gallium aluminum nitride Ga$_2$AlN$_3$ (Imm2), +1% biaxial strain in the (001) plane / r²SCAN / lattice constant a 3.185 Å / b lattice parameter 9.557 Å / lattice constant c 4.407 Å / theoretical density 5.160 g/cm3 / mean nearest-neighbour distance 1.913 Å / minimum distance from Al to its nearest neighbors 1.889 Å
Pd$_8$TeS (P$\bar{4}$), -0.8% biaxial strain in the (001) plane / r²SCAN / lattice constant a 5.251 Å / lattice constant c 5.790 Å / theoretical density 10.52 g/cm3 / mean nearest-neighbour distance 2.425 Å / minimum distance from S to its nearest neighbors 2.389 Å / d$_{max}$ from S to its first coordination shell 2.437 Å
HfTi$_2$SiC$_4$ (P3m1) / r²SCAN / lattice constant a 3.368 Å / lattice constant c 10.61 Å / theoretical density 5.585 g/cm3 / mean nearest-neighbour distance 1.987 Å / minimum distance from Si to its nearest neighbors 1.850 Å / d$_{max}$ from Si to its first coordination shell 2.012 Å
NbW2MoB4 (Amm2) / r²SCAN / lattice constant a 6.203 Å / b lattice parameter 3.190 Å / lattice constant c 8.546 Å / theoretical density 11.78 g/cm3 / mean nearest-neighbour distance 2.092 Å
silver tin lead bromide Ag$_2$SnPbBr$_6$ (Cm), +2% biaxial strain in the (001) plane / r²SCAN / lattice constant a 12.28 Å / b lattice parameter 9.075 Å / lattice constant c 7.810 Å / theoretical density 4.520 g/cm3 / mean nearest-neighbour distance 2.739 Å / minimum distance from Br to its nearest neighbors 2.644 Å
L12 Ni$_3$Ge (Pm$\bar{3}$m), -1.5% biaxial strain in the (111) plane / r²SCAN / lattice constant a 3.510 Å / theoretical density 9.551 g/cm3 / mean nearest-neighbour distance 2.460 Å / minimum distance from Ni to its nearest neighbors 2.460 Å / d$_{max}$ from Ni to its first coordination shell 2.504 Å / out-of-plane strain ε$_⊥$ for the (111) orientation 1.094 %; vs expt.: unstrained Ni3Ge (Cu3Au type, Pm-3m): a = 3.567 Å
ordered SnS0.5Se0.5Te (P3m1, #156) / r2SCAN+D3(BJ) / lattice constant a 3.940 Å / lattice constant c 12.50 Å / theoretical density 5.963 g/cm3 / mean nearest-neighbour distance 2.775 Å / minimum distance from S to its nearest neighbors 2.674 Å / d$_{max}$ from S to its first coordination shell 2.674 Å
Sr$_2$SnO$_2$SeS (Cm), +1% biaxial strain in the (100) plane / r²SCAN / lattice constant a 12.13 Å / b lattice parameter 3.930 Å / lattice constant c 7.243 Å / theoretical density 4.925 g/cm3 / mean nearest-neighbour distance 2.326 Å / minimum distance from Sn to its nearest neighbors 1.981 Å
cobalt ruthenium silicide Co$_2$RuSi$_2$ (I4/mmm), -1% biaxial strain in the (001) plane / r²SCAN / lattice constant a 3.446 Å / lattice constant c 10.12 Å / theoretical density 7.605 g/cm3 / mean nearest-neighbour distance 2.300 Å / minimum distance from Co to its nearest neighbors 2.201 Å / d$_{max}$ from Co to its first coordination shell 2.437 Å
Mg-Ir compound MgIr$_2$ (Fd$\bar{3}$m) / r²SCAN / lattice constant a 7.317 Å / theoretical density 13.86 g/cm3 / mean nearest-neighbour distance 2.736 Å
HZnOF (Pnma) / HSE06 / lattice constant a 10.35 Å / b lattice parameter 3.148 Å / theoretical density 4.393 g/cm3 / mean nearest-neighbour distance 1.461 Å / minimum distance from F to its nearest neighbors 1.880 Å / d$_{max}$ from F to its first coordination shell 1.880 Å; vs expt.: a = 10.228, b = 3.112, c = 4.716 Å (diffraction, on the paper's own axes)
TiPt$_2$S$_3$Se$_3$ (P3m1), -1.5% biaxial strain in the (0001) plane / r2SCAN+D3(BJ) / lattice constant a 3.527 Å / lattice constant c 17.00 Å / theoretical density 6.988 g/cm3 / mean nearest-neighbour distance 2.435 Å / minimum distance from S to its nearest neighbors 2.393 Å / d$_{max}$ from S to its first coordination shell 2.421 Å
titanium bismuth selenide TiBiSe$_2$ (P$\bar{6}$m2) / r²SCAN / lattice constant a 3.557 Å / lattice constant c 9.002 Å / theoretical density 6.983 g/cm3 / mean nearest-neighbour distance 2.669 Å
Hf-Al compound Hf$_2$Al (Amm2) / r²SCAN / lattice constant a 4.735 Å / b lattice parameter 9.421 Å / lattice constant c 5.440 Å / theoretical density 10.51 g/cm3 / mean nearest-neighbour distance 2.955 Å / average distance d$_{avg}$ from Hf to the 12 nearest atoms 3.086 Å; vs expt.: Hf2Al (I4/mcm): density 10.283 g/cm³ (X-ray)
Zr$_3$S$_2$SeTe$_3$ (Cm), at 6 GPa / r2SCAN+D3(BJ) / lattice constant a 12.57 Å / b lattice parameter 3.663 Å / lattice constant c 10.79 Å / theoretical density 6.144 g/cm3 / mean nearest-neighbour distance 2.652 Å / average distance from the Zr site to its 6 nearest neighbors 2.726 Å
Nb$_2$TiSiC$_4$ (P3m1) / r²SCAN / lattice constant a 3.335 Å / lattice constant c 10.74 Å / theoretical density 4.973 g/cm3 / mean nearest-neighbour distance 1.997 Å / minimum distance from Nb to its nearest neighbors 2.061 Å / d$_{max}$ from Nb to its first coordination shell 2.087 Å